rhombohedral MgMnO₆PbZn in R3 was studied in r²SCAN (remark: doubtful: the result may have an error that comes from the set-up or the analysis), where its electron effective mass equals 1.15 m_e.

Within HSE12, monoclinic PtSe₆SnV in Cm (FM state) is found to have a calculated energy gap of 0.00 eV.

Within PET-OMAD-S (machine-learned potential), NaBeAs in P63/mmc (+1% biaxial strain in the (10-10) plane) is found to have an E_strain of 1.216 meV per atom and a mean in-plane stress (negative in compression) of 1.034 GPa.

Within HSE, monoclinic C₃N₆Y₂ in C2/m (-1.2% isotropic strain within the (001) plane) is found to have a calculated energy gap of 3.53 eV.

Within HSE, Mn4Co8ZnIn3 in Pm-3m (+1% biaxial strain in the (110) plane, other dimensions held) is found to have a mean density of states in a window of roughly ±0.4 eV centred on E_F of 0.423 states/eV per atom, a degree of spin polarisation around E_F of -48.99 % and a largest local magnetic moment (spin contribution) of 3.962 μ_B.

Within GGA-PBEsol, Mo3S4 in R-3 (-2.25% uniaxial strain along [1-100], other dimensions held) is found to have an E_strain of 4.108 meV per atom and an applied uniaxial stress (σ > 0 for tension) of -2.917 GPa.

Within rVV10, C6H4S4 in P-1 is found to have a calculated smallest valence-to-conduction band gap at the same k-point of 1.576 eV.

Within r²SCAN, tetragonal CrNi₁₂Sn₃ in P4/mmm is found to have a mean density of states in a window of roughly ±0.4 eV centred on E_F of 0.826 states/eV per atom, a degree of spin polarisation around E_F of 29.47 % and a largest local magnetic moment (spin contribution) of 2.412 μ_B.

rhombohedral CdHg₂S₂Se in R3m was studied in GGA-PBEsol, where its formation energy per atom equals -0.30 eV atom⁻¹.

Within LDA, HgCd2S2Se in P3m1 is found to have an incompressibility of 62 GPa.

Within r²SCAN, BaMoAsO6 in P-31m is found to have a formation energy per atom of -2.16 eV atom⁻¹.

tetragonal LaNd₂OSn in P4/mmm (+2% biaxial strain parallel to (001), zero out-of-plane strain) was studied in GGA-PBEsol, where its avg. NN distance r_NN equals 2.687 angstrom, its shortest O–X distance (X in the first shell) equals 2.478 angstrom and its longest O–X distance (X = first-shell neighbor) equals 2.495 angstrom.

BaCaCdSb2 in Cmc21 (+3% uniaxial strain along [100]) was studied in M11, where its calculated smallest valence-to-conduction band gap at the same k-point equals 5.283 eV.

Within SevenNet-0 (machine-learned potential), tetragonal AgCu₂GaTe₄ in I-42m is found to have a volume per atom of 28.4 A^3/atom.

monoclinic Fe₂Ni₂Pt₃ in Cm was studied in GGA-PBEsol, where its mean density of states in a window of roughly ±0.2 eV centred on E_F equals 1.033 states/eV per atom, its degree of spin polarisation around E_F equals -47.97 % and its largest local magnetic moment (spin contribution) equals 2.907 μ_B.

Within GGA-PBEsol, tetragonal Au₄Ba₂GaZn₃ in P-4m2 (+4.5% isotropic strain within the (001) plane) is found to have a mean density of states in a window of roughly ±0.2 eV centred on E_F of 0.375 states/eV per atom and a mean in-plane stress (negative in compression) of 2.664 GPa.

Mg2Zn3STe4 in R3m was studied in LDA, where its electron effective mass equals 0.15 m_e.

orthorhombic MoPtRh₂ in Pmm2 ([010] axis strained uniaxially by +0.75%) was studied in MACE-MPA-0 (machine-learned potential), where its E_strain equals 0.872 meV per atom and its applied uniaxial stress (σ > 0 for tension) equals 2.520 GPa.

Within HSE, monoclinic Ba₂MnO₈P₂ in C2/m (-1.6% isotropic strain within the (001) plane) is found to have a largest local magnetic moment (spin contribution) of 4.330 μ_B, an E_strain of 4.011 meV per atom and a mean in-plane stress (negative in compression) of -2.496 GPa.

Within PET-MAD-S 1.6 (machine-learned potential), Ba3CaTa4Ir4 in I4mm is found to have a softest optical mode frequency at q = 0 (negative if unstable) of 56.89 cm-1.

monoclinic ordered Hf₂IrAs₀.₇₅P₀.₂₅ in Cm was studied in HSE (remark: doubtful: it includes the strain energy of another functional's geometry), where its formation energy per atom equals -1.12 eV atom⁻¹.

trigonal ordered Mg₀.₅Cd₀.₅Te in P-3m1 was studied in WC, where its mean density of states in a window of roughly ±0.4 eV centred on E_F equals 0.185 states/eV per atom.

C6H7N3O3 in P21/c (+0.8% biaxial strain in the (001) plane) was studied in rVV10, where its volume per atom equals 9.0 A^3/atom. In experiments on unstrained C6H7N3O3 (P21/c), the volume is 9.46 Å³/atom (173 K, diffraction).

cubic CoCr₂Ge in F-43m was studied in LDA (remark: doubtful), where its formation energy per atom equals -0.02 eV atom⁻¹.